{"compound": "Hg3Cd3STe5", "space_group": "Pmmm", "method": "r2SCAN meta-GGA", "lattice parameter a [Å]": 4.182, "cell length b [Å]": 6.079, "c-axis length [Å]": 12.72, "calculated density [g/cc]": 8.264, "average nearest-neighbor distance ⟨d_NN⟩ [Å]": 2.924, "minimum first-shell distance around Cd [Å]": 2.761}
{"compound": "cubic LaNiIn3", "space_group": "No. 221", "method": "DFT (PBE)", "lattice parameter a [Å]": 7.032}
{"compound": "rhombohedral antimony", "method": "DFT (PBE)", "lattice parameter a [Å]": 4.379, "c-axis length [Å]": 11.48, "calculated density [g/cc]": 6.363, "average nearest-neighbor distance ⟨d_NN⟩ [Å]": 2.954, "lab value": "a = 4.31 Å (trigonal), density = 6.69 g/cm³ (hexagonal, 293 K)"}
{"compound": "rhombohedral MgAg4Cd2Sn", "space_group": "No. 166", "system": "-0.5% axial strain in the [0001] direction", "method": "DFT (PBE)", "lattice parameter a [Å]": 4.807, "c-axis length [Å]": 23.92, "calculated density [g/cc]": 8.319, "average nearest-neighbor distance ⟨d_NN⟩ [Å]": 2.887, "minimum first-shell distance around Sn [Å]": 2.981, "maximum distance from Sn to its first-shell neighbors [Å]": 3.018}
{"compound": "orthorhombic NbWO4", "space_group": "No. 65", "system": "+1.2% biaxial strain parallel to (001)", "method": "DFT (PBE)", "lattice parameter a [Å]": 7.122, "cell length b [Å]": 7.186, "c-axis length [Å]": 2.774, "calculated density [g/cc]": 7.972, "average nearest-neighbor distance ⟨d_NN⟩ [Å]": 2.026, "minimum first-shell distance around W [Å]": 1.988}
{"compound": "Ga2NAs", "space_group": "P3m1", "system": "-1% uniaxial strain along [11-20]", "method": "DFT (PBE)", "lattice parameter a [Å]": 3.631, "c-axis length [Å]": 6.107, "calculated density [g/cc]": 5.476, "average nearest-neighbor distance ⟨d_NN⟩ [Å]": 2.113, "minimum first-shell distance around As [Å]": 2.367, "maximum distance from As to its first-shell neighbors [Å]": 2.499}
{"compound": "ZnSiO3", "space_group": "C2/m", "system": "-0.8% biaxial strain in the (010) plane", "method": "DFT (PBE)", "lattice parameter a [Å]": 12.21, "cell length b [Å]": 2.872, "c-axis length [Å]": 5.774, "calculated density [g/cc]": 4.817, "average nearest-neighbor distance ⟨d_NN⟩ [Å]": 1.776, "minimum first-shell distance around Zn [Å]": 1.913, "lab value": "unstrained ZnSiO3 (ilmenite, R-3): density = 5.253 g/cm³ (X-ray density, powder X-ray diffraction)"}
{"compound": "trigonal HgZn3S4", "space_group": "No. 156", "method": "r2SCAN meta-GGA", "lattice parameter a [Å]": 3.881, "c-axis length [Å]": 25.80, "calculated density [g/cc]": 5.179, "average nearest-neighbor distance ⟨d_NN⟩ [Å]": 2.353, "minimum first-shell distance around Zn [Å]": 2.312, "maximum distance from Zn to its first-shell neighbors [Å]": 2.366}
{"compound": "cubic Sc2Sn2O7", "space_group": "No. 227", "system": "at a pressure of 3 GPa", "method": "DFT (PBEsol)", "lattice parameter a [Å]": 10.03, "calculated density [g/cc]": 5.782, "average nearest-neighbor distance ⟨d_NN⟩ [Å]": 2.066, "minimum first-shell distance around O [Å]": 2.026, "maximum distance from O to its first-shell neighbors [Å]": 2.172, "volume change [%]": -1.542}
{"compound": "monoclinic SnMoS4", "space_group": "No. 10", "method": "r²SCAN+rVV10", "lattice parameter a [Å]": 5.621, "cell length b [Å]": 3.458, "c-axis length [Å]": 6.446, "calculated density [g/cc]": 4.545, "average nearest-neighbor distance ⟨d_NN⟩ [Å]": 2.443, "lattice angle β of the conventional cell [deg]": 91.70}
{"compound": "Hf4ZrN5", "space_group": "I4/mmm", "system": "+1% biaxial strain in the (001) plane", "method": "r2SCAN meta-GGA", "lattice parameter a [Å]": 3.230, "c-axis length [Å]": 22.57, "calculated density [g/cc]": 12.35, "average nearest-neighbor distance ⟨d_NN⟩ [Å]": 2.244, "minimum first-shell distance around Hf [Å]": 2.230, "maximum distance from Hf to its first-shell neighbors [Å]": 2.284}
{"compound": "TiSe2O6", "space_group": "P21/c", "system": "+1.5% biaxial strain in the (100) plane", "method": "DFT (PBE)", "lattice parameter a [Å]": 4.924, "cell length b [Å]": 8.603, "c-axis length [Å]": 7.232, "calculated density [g/cc]": 3.598, "average nearest-neighbor distance ⟨d_NN⟩ [Å]": 1.748, "minimum first-shell distance around Ti [Å]": 1.955, "lab value": "TiSe2O6 (P21/c): a = 4.741, b = 8.255, c = 6.755 Å (crystal structure determination, on the paper's own axes)"}
{"compound": "orthorhombic CaMg3H8", "space_group": "No. 71", "system": "at a pressure of 6 GPa", "method": "DFT (PBEsol)", "lattice parameter a [Å]": 6.241, "cell length b [Å]": 6.078, "c-axis length [Å]": 6.362, "calculated density [g/cc]": 1.666, "average nearest-neighbor distance ⟨d_NN⟩ [Å]": 1.885, "minimum first-shell distance around H [Å]": 1.826}
{"compound": "monoclinic Li4GeCO6", "space_group": "No. 5", "system": "at a pressure of 4 GPa", "method": "r2SCAN meta-GGA", "lattice parameter a [Å]": 9.331, "cell length b [Å]": 5.266, "c-axis length [Å]": 5.475, "calculated density [g/cc]": 3.132, "average nearest-neighbor distance ⟨d_NN⟩ [Å]": 1.627, "minimum first-shell distance around O [Å]": 1.266}
{"compound": "tetragonal magnesium niobate (MgNb2O6)", "space_group": "No. 136", "method": "DFT (PBEsol)", "lattice parameter a [Å]": 4.723, "c-axis length [Å]": 9.150, "calculated density [g/cc]": 4.981, "average nearest-neighbor distance ⟨d_NN⟩ [Å]": 1.986, "lab value": "MgNb2O6 (magnocolumbite, Pbcn): density = 4.99 g/cm³"}
{"compound": "orthorhombic MnFePtPd", "space_group": "No. 65", "method": "DFT (PBEsol)", "lattice parameter a [Å]": 7.652, "cell length b [Å]": 10.57, "c-axis length [Å]": 2.725, "calculated density [g/cc]": 12.42, "average nearest-neighbor distance ⟨d_NN⟩ [Å]": 2.601, "minimum first-shell distance around Mn [Å]": 2.644}
{"compound": "rhombohedral Sc3InAlN5", "space_group": "No. 160", "system": "-1% axial strain in the [1-100] direction", "method": "DFT (PBE)", "lattice parameter a [Å]": 3.157, "c-axis length [Å]": 38.57, "calculated density [g/cc]": 5.153, "average nearest-neighbor distance ⟨d_NN⟩ [Å]": 2.200, "minimum first-shell distance around Sc [Å]": 2.217, "maximum distance from Sc to its first-shell neighbors [Å]": 2.259}
{"compound": "trigonal Cd6S3Se2Te", "space_group": "No. 156", "method": "DFT (PBE)", "lattice parameter a [Å]": 4.324, "c-axis length [Å]": 21.24, "calculated density [g/cc]": 5.099, "average nearest-neighbor distance ⟨d_NN⟩ [Å]": 2.615, "minimum first-shell distance around Se [Å]": 2.658, "maximum distance from Se to its first-shell neighbors [Å]": 2.687}
{"compound": "calcite-type VBO3", "space_group": "R-3c", "system": "no spin", "method": "DFT (PBE)", "lattice parameter a [Å]": 4.623, "c-axis length [Å]": 14.61, "calculated density [g/cc]": 4.043, "average nearest-neighbor distance ⟨d_NN⟩ [Å]": 1.517, "lab value": "VBO3 (R-3c): a = 4.573, c = 14.32 Å (diffraction)"}
{"compound": "TmCoGa", "space_group": "Pnma", "method": "DFT (PBE)", "lattice parameter a [Å]": 6.623, "cell length b [Å]": 4.107, "c-axis length [Å]": 7.557}
{"compound": "PbCdTe2", "space_group": "R-3m", "method": "DFT (PBEsol)", "lattice parameter a [Å]": 4.406, "c-axis length [Å]": 21.48, "calculated density [g/cc]": 7.930, "average nearest-neighbor distance ⟨d_NN⟩ [Å]": 3.067, "minimum first-shell distance around Cd [Å]": 3.021, "maximum distance from Cd to its first-shell neighbors [Å]": 3.021}
{"compound": "CaAgAs", "space_group": "P-62m", "system": "-1.6% biaxial strain in the (0001) plane", "method": "DFT (PBE)", "lattice parameter a [Å]": 7.139, "c-axis length [Å]": 4.357, "calculated density [g/cc]": 5.773, "average nearest-neighbor distance ⟨d_NN⟩ [Å]": 2.817, "minimum first-shell distance around Ag [Å]": 2.732, "maximum distance from Ag to its first-shell neighbors [Å]": 3.378, "lab value": "unstrained CaAgAs (P-62m): a = 7.208, c = 4.27 Å (powder XRD)"}
{"compound": "monoclinic lithium chromium oxide (LiCrO2)", "space_group": "No. 12", "method": "DFT (PBE)", "lattice parameter a [Å]": 4.944, "cell length b [Å]": 2.940, "c-axis length [Å]": 5.129, "calculated density [g/cc]": 4.274, "average nearest-neighbor distance ⟨d_NN⟩ [Å]": 2.027, "lattice angle β of the conventional cell [deg]": 108.6}
{"compound": "ilmenite-type MgGeO3", "space_group": "R-3", "method": "DFT (PBEsol)", "lattice parameter a [Å]": 4.962, "c-axis length [Å]": 13.77, "calculated density [g/cc]": 4.917, "average nearest-neighbor distance ⟨d_NN⟩ [Å]": 1.903, "lab value": "a = 4.938, c = 13.743 Å (diffraction), density = 4.97 g/cm³ (ilmenite)"}
{"compound": "rhombohedral MgZnO2", "space_group": "No. 166", "system": "-1% biaxial strain parallel to (0001)", "method": "DFT (PBEsol)", "lattice parameter a [Å]": 2.977, "c-axis length [Å]": 14.71, "calculated density [g/cc]": 5.370, "average nearest-neighbor distance ⟨d_NN⟩ [Å]": 2.102, "minimum first-shell distance around Mg [Å]": 2.093, "maximum distance from Mg to its first-shell neighbors [Å]": 2.093}
{"compound": "cubic cesium lead triiodide", "method": "DFT (PBEsol)", "lattice parameter a [Å]": 6.256, "calculated density [g/cc]": 4.889, "average nearest-neighbor distance ⟨d_NN⟩ [Å]": 3.387, "lab value": "a = 6.289 Å (cubic perovskite)"}
{"compound": "orthorhombic WMoTe4", "space_group": "No. 31", "system": "-1% biaxial strain parallel to (001)", "method": "PBE+D3(BJ)", "lattice parameter a [Å]": 3.450, "cell length b [Å]": 6.232, "c-axis length [Å]": 13.59, "calculated density [g/cc]": 8.985, "average nearest-neighbor distance ⟨d_NN⟩ [Å]": 2.736, "minimum first-shell distance around Mo [Å]": 2.709}
{"compound": "Ag4FCl3", "space_group": "P4/mmm", "system": "-0.5% biaxial strain in the (110) plane", "method": "DFT (PBEsol)", "lattice parameter a [Å]": 3.802, "c-axis length [Å]": 10.39, "calculated density [g/cc]": 6.159, "average nearest-neighbor distance ⟨d_NN⟩ [Å]": 2.483, "minimum first-shell distance around F [Å]": 2.365, "maximum distance from F to its first-shell neighbors [Å]": 2.365}
{"compound": "tetragonal AgTlZn2H6", "space_group": "No. 123", "system": "at a pressure of 5 GPa", "method": "DFT (PBEsol)", "lattice parameter a [Å]": 3.500, "c-axis length [Å]": 7.865, "calculated density [g/cc]": 7.742, "average nearest-neighbor distance ⟨d_NN⟩ [Å]": 1.940, "⟨d_NN⟩ (Ag site, 12-fold coordination) [Å]": 2.534}
{"compound": "monoclinic TiSi2O6", "space_group": "No. 5", "method": "DFT (PBE)", "lattice parameter a [Å]": 9.478, "cell length b [Å]": 5.056, "c-axis length [Å]": 5.773, "calculated density [g/cc]": 2.402, "average nearest-neighbor distance ⟨d_NN⟩ [Å]": 1.653, "lattice angle β of the conventional cell [deg]": 91.15}
{"compound": "SiGe7", "space_group": "P-43m", "method": "DFT (PBE)", "lattice parameter a [Å]": 5.714, "calculated density [g/cc]": 4.776, "average nearest-neighbor distance ⟨d_NN⟩ [Å]": 2.458, "minimum first-shell distance around Ge [Å]": 2.442, "maximum distance from Ge to its first-shell neighbors [Å]": 2.485}
{"compound": "hexagonal cesium selenide (Cs2Se)", "space_group": "No. 194", "system": "at a pressure of 0.5 GPa", "method": "DFT (PBE)", "lattice parameter a [Å]": 6.019, "c-axis length [Å]": 8.023, "calculated density [g/cc]": 4.548, "average nearest-neighbor distance ⟨d_NN⟩ [Å]": 3.654, "lab value": "Cs2Se (phase not stated) at ambient pressure: density = 4.39 g/cm³ (pycnometric)"}